Simulation summary

| Compound | Symmetry | System | Functional | Remark | Result | measured |
|---|---|---|---|---|---|---|
| Cd2MoZn4 | I4/mmm | - | hybrid DFT (HSE06) | - | G_Hill 48.74 GPa; E_Hill 123.9 GPa; elastic stiffness constant C11 171.6 GPa; elastic stiffness constant C12 34.47 GPa; elastic stiffness constant C13 67.87 GPa; elastic stiffness constant C33 129.7 GPa | - |
| Sr2La2ZnW2O12 | R-3 | - | CHGNet 0.3.0 (machine-learned potential) | - | G_Hill 36.82 GPa; E_Hill 96.68 GPa; elastic stiffness constant C11 156.2 GPa; elastic stiffness constant C12 81.26 GPa; elastic stiffness constant C13 50.95 GPa; elastic stiffness constant C33 115.0 GPa | - |
| CrLi2O4Sr | I-42m | - | LC-ωPBE | - | G_Hill 44.66 GPa; E_Hill 115.1 GPa; elastic stiffness constant C11 186.7 GPa; elastic stiffness constant C12 60.22 GPa; elastic stiffness constant C13 56.30 GPa; elastic stiffness constant C33 119.2 GPa | - |
| Rb2NaP | P63/mmc | - | DFT (PBEsol) | - | G_Hill 9.39 GPa; E_Hill 23.51 GPa; elastic stiffness constant C11 32.32 GPa; elastic stiffness constant C12 12.17 GPa; elastic stiffness constant C13 9.91 GPa | - |
| LuF3 (lutetium fluoride) | P63/m | keeping the NpF3 lattice | DFT (r2SCAN) | - | G_Hill 11.74 GPa; E_Hill 31.08 GPa; elastic stiffness constant C11 62.43 GPa; elastic stiffness constant C12 12.87 GPa; elastic stiffness constant C13 22.72 GPa | - |
| CoSnTa | P-62m | - | PET-OMat-S (machine-learned potential) | - | G_Hill 32.92 GPa; E_Hill 92.78 GPa; elastic stiffness constant C11 203.2 GPa; elastic stiffness constant C12 185.0 GPa; elastic stiffness constant C13 142.7 GPa; elastic stiffness constant C33 196.5 GPa | - |
| Ba4LiO12Ta3 | Im-3m | - | DFT (PBEsol) | - | G_Hill 88.46 GPa; E_Hill 218.7 GPa; elastic stiffness constant C11 254.6 GPa; elastic stiffness constant C12 79.63 GPa; elastic stiffness constant C44 89.14 GPa | - |
| UAs (uranium arsenide) | Fm-3m | - | DFT (r2SCAN) | doubtful | G_Hill 35.29 GPa; E_Hill 90.34 GPa; elastic stiffness constant C11 189.5 GPa; elastic stiffness constant C12 7.94 GPa; elastic stiffness constant C44 16.41 GPa; Poisson's ratio ν_H in the Hill approximation 0.280 | - |
| AgHg2Sb | Amm2 | - | PET-MAD-S 1.6 (machine-learned potential) | doubtful | G_Hill 10.22 GPa; E_Hill 28.36 GPa; Poisson's ratio ν_H in the Hill approximation 0.387; longitudinal sound velocity v_l (polycrystalline) 2.473 km/s; polycrystalline shear wave velocity 1.063 km/s; Debye temperature from elastic wave velocities 116.5 K | - |
| CdHg3Se3Te3Zn2 | Cm | - | PET-MAD-S 1.6 (machine-learned potential) | - | G_Hill 16.85 GPa; E_Hill 44.96 GPa; Poisson's ratio ν_H in the Hill approximation 0.334; longitudinal sound velocity v_l (polycrystalline) 3.168 km/s; polycrystalline shear wave velocity 1.580 km/s; Debye temperature from elastic wave velocities 169.8 K | - |
| Cu3NbSe3Te | R3m | - | PET-OMat-S+D3(BJ) (machine-learned potential) | - | G_Hill 25.09 GPa; E_Hill 62.67 GPa; elastic stiffness constant C11 67.87 GPa; elastic stiffness constant C12 21.15 GPa; elastic stiffness constant C13 30.40 GPa; elastic stiffness constant C33 78.05 GPa | - |
| AlPd2Pt | P4/mmm | - | PET-OMat-S (machine-learned potential) | - | G_Hill 54.92 GPa; E_Hill 149.8 GPa; elastic stiffness constant C11 215.1 GPa; elastic stiffness constant C12 172.2 GPa; elastic stiffness constant C13 157.6 GPa; elastic stiffness constant C33 239.4 GPa | - |
| CdPb2SnTe4 | Cccm | - | PET-OMat-S (machine-learned potential) | - | G_Hill 17.61 GPa; E_Hill 46.04 GPa; maximum zone-centre phonon frequency ω_max of the modelled cell 116.2 1/cm; energy relative to the I4/mmm ordering -11.74 meV per atom; Poisson's ratio ν_H in the Hill approximation 0.307; longitudinal sound velocity v_l (polycrystalline) 2.954 km/s | - |
| Sc3Hf2TaCo6 | Cmmm | - | SevenNet-l3i5 (machine-learned potential) | - | G_Hill 33.05 GPa; E_Hill 91.54 GPa; Poisson's ratio ν_H in the Hill approximation 0.385; longitudinal sound velocity v_l (polycrystalline) 4.404 km/s; polycrystalline shear wave velocity 1.906 km/s; Debye temperature from elastic wave velocities 256.5 K | - |
| AuRhZr | I4mm | - | MACE-MPA-0 (machine-learned potential) | - | G_Hill 52.38 GPa; E_Hill 139.5 GPa; elastic stiffness constant C11 165.8 GPa; elastic stiffness constant C12 128.5 GPa; elastic stiffness constant C13 105.5 GPa; elastic stiffness constant C33 239.7 GPa | - |
| AlCsHg2Te4 | I222 | - | DFT (r2SCAN) | - | G_Hill 7.40 GPa; E_Hill 18.56 GPa; Poisson's ratio ν_H in the Hill approximation 0.255; longitudinal sound velocity v_l (polycrystalline) 2.016 km/s; polycrystalline shear wave velocity 1.157 km/s | - |
| Ti2MnPt2CuAl2 | P-4m2 | - | MACE-MPA-0 (machine-learned potential) | - | G_Hill 51.85 GPa; E_Hill 139.8 GPa; elastic stiffness constant C11 264.0 GPa; elastic stiffness constant C12 51.00 GPa; elastic stiffness constant C13 142.9 GPa; elastic stiffness constant C33 176.1 GPa | - |
| MgH2 (magnesium hydride) | Pnma | - | DFT (PBEsol) | - | G_Hill 33.30 GPa; E_Hill 85.56 GPa; Poisson's ratio ν_H in the Hill approximation 0.285; longitudinal sound velocity v_l (polycrystalline) 7.836 km/s; polycrystalline shear wave velocity 4.300 km/s | - |
| Sc2PdGa2 | Amm2 | - | MACE-MPA-0 (machine-learned potential) | - | G_Hill 40.06 GPa; E_Hill 103.4 GPa; Poisson's ratio ν_H in the Hill approximation 0.291; longitudinal sound velocity v_l (polycrystalline) 4.701 km/s; polycrystalline shear wave velocity 2.552 km/s; Debye temperature from elastic wave velocities 322.7 K | - |
| Lu3O | R-3c | - | MACE-MPA-0 (machine-learned potential) | - | G_Hill 36.28 GPa; E_Hill 93.48 GPa; elastic stiffness constant C11 110.5 GPa; elastic stiffness constant C12 55.78 GPa; elastic stiffness constant C13 42.69 GPa; elastic stiffness constant C33 164.0 GPa | - |
| Ag2MgS2Se2Si | C2 | - | PET-MAD-S 1.6 (machine-learned potential) | - | G_Hill 15.78 GPa; E_Hill 43.13 GPa; Poisson's ratio ν_H in the Hill approximation 0.367; longitudinal sound velocity v_l (polycrystalline) 4.142 km/s; polycrystalline shear wave velocity 1.899 km/s; Debye temperature from elastic wave velocities 223.2 K | - |
| Cu2ZnGeS4 (copper zinc germanium sulfide) | Ama2 | - | PET-MAD-S 1.6 (machine-learned potential) | - | G_Hill 22.69 GPa; E_Hill 61.63 GPa; Poisson's ratio ν_H in the Hill approximation 0.358; longitudinal sound velocity v_l (polycrystalline) 4.870 km/s; polycrystalline shear wave velocity 2.291 km/s; Debye temperature from elastic wave velocities 288.3 K | Cu2ZnGeS4 (I-42m): Debye temperature = 340 K (polycrystal, from elastic constants, from ultrasonic pulse-echo speeds of sound) |
| rock-salt InN | Fm-3m | - | DFT (PBEsol) | - | G_Hill 105.7 GPa; E_Hill 265.6 GPa; elastic stiffness constant C11 291.6 GPa; elastic stiffness constant C12 126.5 GPa; elastic stiffness constant C44 124.7 GPa; Poisson's ratio ν_H in the Hill approximation 0.256 | - |
| AlIrMgTi | F-43m | - | vdW-DF-cx | - | G_Hill 78.93 GPa; E_Hill 203.1 GPa; elastic stiffness constant C11 211.0 GPa; elastic stiffness constant C12 132.4 GPa; elastic stiffness constant C44 125.5 GPa | - |